SrCr2O5 (P21/m, No. 11); PBEsol; atomic volume 13 Å³/atom
TiZnBi (I4/mmm, No. 139); LDA (remark: doubtful: it includes the strain energy of another functional's geometry); heat of formation -0.2 eV atom⁻¹
Ag (Im-3m); LDA; density of states within about 0.2 eV of the Fermi energy 0.287 states/eV per atom; average band velocity magnitude at EF 13.63 10⁵ m/s
Co2Ni3Si10 (Immm), +2.4% biaxial strain in the (001) plane, other dimensions held; r²SCAN; mean nearest-neighbour distance 2.315 Å; minimum first-shell coordination distance d_min of Si 2.292 Å; d_max from Si to its first coordination shell 2.778 Å
Al4Zr2C5 (R-3m, No. 166), +0.75% biaxial strain in the (10-10) plane; MACE-MPA-0 (machine-learned potential); strain-induced change in total energy 1.542 meV atom⁻¹; half-trace of the in-plane stress tensor (compression negative) 2.675 GPa
SiGeSb2Se6 (R-3, No. 148), R-3 order with 0% unlike pairs; HSE06+D3; atomic volume 27 Å³/atom
Sc4AlC2Pb (P-6m2, No. 187); r²SCAN; theoretical density 4.990 g/cm3; mean nearest-neighbour distance 2.505 Å; lattice constant a 3.354 Å; lattice parameter c 14.96 Å; average distance from the Al site to its 12 nearest neighbors 3.241 Å
n-decane (C10H22), at 1.5 GPa; r²SCAN+D3(BJ); atomic volume 7 Å³/atom [experiment: C10H22 (P-1) at ambient pressure: volume = 7.93 Å³/atom (150 K, diffraction)]
HfFeH (Pmma, No. 51); rVV10; density of states within about 0.2 eV of the Fermi energy 0.356 states/eV per atom; spin polarisation of the electronic states near the Fermi level 66.67 %; max. atomic spin moment ms 1.069 μB; magnetocrystalline anisotropy energy (positive for an easy axis) -0.004 meV atom⁻¹; magneto-crystalline anisotropy energy (MAE) per volume (positive values favour an easy axis) -0.058 MJ/m³; M_orb for the most magnetic atomic species 0.039 μB
TaWAs2 (Imm2, No. 44); r²SCAN+SOC; theoretical E_gap 0.0 eV
InAl2Ga2Sb5 (Cm), Imm2 order; r²SCAN; atomic volume 30 Å³/atom
GaAl2BN4 (P2/m, No. 10); r²SCAN0; theoretical lowest direct bandgap 4.669 eV